rVV10 gives K2CrO4 (space group Pnma) (remark: without LO-TO splitting) a highest zone-center phonon frequency of 928 cm-1.

r2SCAN, harmonic gives MgAl2O4 spinel (remark: without LO-TO splitting) a highest zone-center phonon frequency of 770 cm-1. In the lab, it shows a highest zone-centre phonon of 768 cm⁻¹ (cubic spinel, single crystal, confocal Raman).

AM05 predicts that AlN (space group F-43m, no. 216) (remark: without LO-TO splitting) has a highest zone-center phonon frequency of 650 cm-1. Measurements on AlN (F-43m) find a highest zone-centre phonon of 646 cm⁻¹ (film, infrared spectroscopic ellipsometry).

revPBE+D3 gives Cu2ZnSnSe4 (space group I-42m) (remark: without LO-TO splitting) a highest zone-center phonon frequency of 235 cm-1. Experimentally, Cu2ZnSnSe4 (I-4) has a highest zone-centre phonon of 236 cm⁻¹ (powder, Raman).